First-principles data

trigonal InGa3Se2S2 (P3m1, #156), at 4 GPa by PBE+D3(BJ) → volume 22.1 Å³/atom
Hf3ZrO8 (P-42m), -3% uniaxial strain along [001] by r2SCAN → volume 10.9 Å³/atom
ZrTiC2 (Pmmn) by PBEsol → volume 11.2 Å³/atom
orthorhombic TiSi3O8 (Cmmm, #65), -0.8% biaxial strain in the (100) plane by PBEsol → volume 8.4 Å³/atom
Cd2SeSO8 (Amm2), +1.6% biaxial strain in the (001) plane by CHGNet 0.3.0+D3(BJ) (machine-learned potential) → volume 13.9 Å³/atom
AgCuPdSn (F-43m) by PBE → volume 16.8 Å³/atom
B1 NbC by RPBE → volume 11.4 Å³/atom; vs measured: volume 11.16 Å³/atom (diffraction)
trigonal Se (P3_121, #152) by r2SCAN+rVV10 → volume 26.8 Å³/atom; vs measured: volume 27.26 Å³/atom (diffraction)
CdTiH3F3 (Pmmm) by PBEsol → volume 15.0 Å³/atom
monoclinic AuIn2Sn2 intermetallic (C2/c, #15) by PET-OMat-S (machine-learned potential) → volume 25.9 Å³/atom
SiGe (Pmm2) by PET-OMat-S (machine-learned potential) → volume 21.9 Å³/atom
MgCdZn2S4 (P3m1), +0.75% uniaxial strain along [11-20] by PBE → volume 22.4 Å³/atom
monoclinic HfCoNi2Si4 (hafnium cobalt nickel silicide) (Pm, #6), at 5 GPa by PET-OMAD-S (machine-learned potential) → volume 12.5 Å³/atom
defect chalcopyrite CdGa2Se4, +1% biaxial strain in the (110) plane by r2SCAN → volume 26.5 Å³/atom; vs measured: unstrained CdGa2Se4 (I-4): volume 25.28 Å³/atom (diffraction)
rhombohedral MnFe2PdNi12 intermetallic (R-3m, #166) by PET-OMat-S (machine-learned potential) → volume 11.3 Å³/atom
trigonal Hg2Be2S3Se (P3m1, #156) by PBE → volume 21.0 Å³/atom
Sb4N3F3 (C2/m), at 12 GPa by LDA → volume 13.1 Å³/atom
hexagonal Mg3BiPAs2 (P-6m2, #187), at 1 GPa by PET-OMAD-S+D3(BJ) (machine-learned potential) → volume 27.6 Å³/atom
normal spinel MgGa2O4, -2% biaxial strain in the (001) plane by SevenNet-0 (machine-learned potential) → volume 10.7 Å³/atom
B2 FeCo by PET-OMat-S (machine-learned potential) → volume 11.5 Å³/atom; vs measured: volume 11.66 Å³/atom (diffraction)
alpha-quartz SiO2 by non-SCC DFTB (tight binding) → volume 12.3 Å³/atom; vs measured: volume 12.56 Å³/atom (diffraction)
HfZrGe2O8 (Pmm2), at 4 GPa by PBE+D3(BJ) → volume 10.4 Å³/atom
hexagonal BP (P-6m2, #187) by PBE+D3(BJ) → volume 10.0 Å³/atom; vs measured: BP (F-43m): volume 11.77 Å³/atom (diffraction)
trigonal SnO2 (tin oxide) (P3_121, #152) by LDA → volume 14.0 Å³/atom; vs measured: SnO2 (P42/mnm): volume 11.91 Å³/atom (diffraction)